Simulation summary

r2SCAN-L predicts that an atomically thin sheet of monoclinic SnH2F2 [P2_1] (1 layer thick) has a calculated energy gap of 4.46 eV.

HISS gives cubic LaAlF6 [Fm-3m] a calculated energy gap of 10.40 eV.

HSE06 gives tetragonal Pd7CuAs2(100) surface [I4/mmm] (thickness t = 5.9 Å) a calculated energy gap of 0.00 eV.

PBEsol predicts that hexagonal Sc3RhIn3Sn2(10-10) surface [P-62m] (thickness t = 12.7 Å) has a calculated energy gap of 0.00 eV.

In the lab, bulk Sc3Rh (phase not stated) shows a band gap of 0 eV (a metal, no gap). r2SCAN gives orthorhombic Sc3Rh(010) surface [Pnma] (thickness t = 12.6 Å) a calculated energy gap of 0.00 eV.

LDA predicts that orthorhombic AgCuNiSn [Ama2] has a calculated energy gap of 0.00 eV.

In experiments on CdTe (P63mc), the band gap is 1.47 eV (film, UV-Vis absorption). r2SCAN gives wurtzite cadmium(II) telluride(10-10) surface [P6_3mc] (thickness t = 4.0 Å) a calculated energy gap of 2.14 eV.

HISS predicts that rhombohedral B4P2AsSb [R3m] has a calculated energy gap of 1.17 eV.